Computed values

[LDA] CsCl-type RuTi: E_form = -0.76 eV per atom; vs lab value: formation enthalpy -154 kJ/mol, or -0.7981 eV/atom (calorimetry)
[RPA] TiFe (space group Pm-3m), on the r2SCAN structure: energy of cohesion = 4.76 eV per atom
[PBE0] monoclinic tungsten dioxide: E_form = -1.89 eV per atom; vs lab value: formation enthalpy -589.6 kJ/mol (298 K, Kubaschewski thermochemical tables)
[PBE] KEuPSe4 (space group P21/m): cell volume per atom = 30.5 Å^3/atom; vs lab value: volume 29.30 Å³/atom (173 K, diffraction)
[B3LYP] lithium nickel phosphate (space group No. 62) (remark: the highest polar mode's): frequency of the q = 0 transverse optical mode = 1135 cm⁻¹
[r²SCANh] perovskite samarium scandate, at the r²SCAN equilibrium geometry (remark: 4f levels left out): calculated minimum direct band gap = 5.93 eV; vs lab value: SmScO3 (Pnma): band gap 5.55 eV (film, ellipsometry)
[PBE+D3] C15 Fe2Y: a = 7.168 Å; vs lab value: a = 7.36 Å
[vdW-DF-cx] barium gallium tin selenide Ba4Ga4SnSe12 (space group No. 114): cell volume per atom = 28.5 Å^3/atom; vs lab value: volume 28.69 Å³/atom (153 K, diffraction)
[RPBE] B2 ScIr (space group Pm-3m): E_form = -0.99 eV per atom; vs lab value: formation enthalpy -0.9297 eV/atom (powder, direct synthesis calorimetry)
[RPBE] barium magnesium niobate (space group No. 164): E_form = -2.74 eV per atom
[r²SCAN0] vysotskite (palladium sulfide) (space group No. 84): calculated band gap Eg = 1.64 eV; vs lab value: band gap 1.6 eV
[SCAN] lanthanum gold antimonide LaAuSb2 (space group No. 129): E_form = -0.88 eV per atom